| formula | symmetry | case | functional | remark | result | experiment |
|---|---|---|---|---|---|---|
| RbMgTlF4 | I4mm | (001) in-plane biaxial strain of -1.2% | r²SCAN | - | unit-cell parameter a 3.982 Å; unit-cell parameter c 14.20 Å; crystal density 5.756 g cm⁻³; mean NN distance 2.225 Å; min. Tl–1NN distance 2.817 Å; first-shell Tl bond distance (max.) 3.044 Å | - |
| InGaAl4P2As4 | Cm | (100) in-plane biaxial strain of +2% | r²SCAN | - | unit-cell parameter a 6.907 Å; b 12.27 Å; unit-cell parameter c 7.089 Å; crystal density 3.844 g cm⁻³; mean NN distance 2.430 Å; min. In–1NN distance 2.553 Å | - |
| YFI2 | P63/mmc | -3% biaxial strain in the (11-20) plane | HSE06+D3 | - | unit-cell parameter a 4.000 Å; unit-cell parameter c 15.47 Å; crystal density 5.481 g cm⁻³; mean NN distance 2.702 Å; min. F–1NN distance 2.277 Å; first-shell F bond distance (max.) 2.365 Å | - |
| In3Ga2P3As2 | Imm2 | - | HSE06 | - | unit-cell parameter a 4.099 Å; b 4.099 Å; unit-cell parameter c 29.21 Å; crystal density 4.918 g cm⁻³; mean NN distance 2.485 Å; min. In–1NN distance 2.541 Å | - |
| Li3VS2Se2 | Cmm2 | - | r²SCAN | - | unit-cell parameter a 8.294 Å; b 8.793 Å; unit-cell parameter c 6.046 Å; crystal density 2.213 g cm⁻³; mean NN distance 2.292 Å; mean nearest-neighbour (NN) distance of lithium for a coordination number of 4 2.514 Å | - |
| calcium fluoride | P42/mnm | - | PBEsol | - | unit-cell parameter a 5.159 Å; unit-cell parameter c 3.551 Å; crystal density 2.744 g cm⁻³; mean NN distance 2.244 Å | CaF2 (CaF2 type, Fm-3m): density = 3.18 g/cm³ |
| wurtzite-derived Mg2PN3 | - | - | r²SCAN | - | unit-cell parameter a 9.723 Å; b 5.653 Å; unit-cell parameter c 4.707 Å; crystal density 3.122 g cm⁻³; mean NN distance 1.780 Å | a = 9.705 Å (powder X-ray diffraction, on the paper's own axes) |
| AgCuZnSiSe4 | I-4 | - | HSE06 | - | unit-cell parameter a 5.722 Å; unit-cell parameter c 11.24 Å; crystal density 5.241 g cm⁻³; mean NN distance 2.383 Å; mean nearest-neighbour (NN) distance of selenium for a coordination number of 4 2.468 Å | - |
| Sc2O2Se | P-3m1 | -3% uniaxial strain along [0001] | r²SCAN | - | unit-cell parameter a 3.621 Å; unit-cell parameter c 6.269 Å; crystal density 4.686 g cm⁻³; mean NN distance 2.226 Å; min. O–1NN distance 2.086 Å; first-shell O bond distance (max.) 2.147 Å | - |
| pyrite-type silicon diphosphide | - | - | r²SCAN | - | unit-cell parameter a 5.726 Å; crystal density 3.186 g cm⁻³; mean NN distance 2.237 Å | a = 5.704 Å (cubic pyrite-type, powder X-ray diffraction) |
| CaGeCl4 | C2/m | - | r²SCAN+rVV10 | - | unit-cell parameter a 13.46 Å; b 3.975 Å; unit-cell parameter c 6.904 Å; crystal density 2.662 g cm⁻³; mean NN distance 2.686 Å; conventional unit-cell parameter β 120.7 deg | - |
| Mn2CoIn | F-43m | (111) in-plane biaxial strain of -1.5% | r²SCAN | not the ground state | unit-cell parameter a 6.131 Å; crystal density 8.177 g cm⁻³; mean NN distance 2.630 Å; min. In–1NN distance 2.650 Å; first-shell In bond distance (max.) 2.672 Å; strain along the (111) plane normal 1.103 % | unstrained Mn2CoIn (F-43m): a = 6.142 Å (polycrystal, powder XRD) |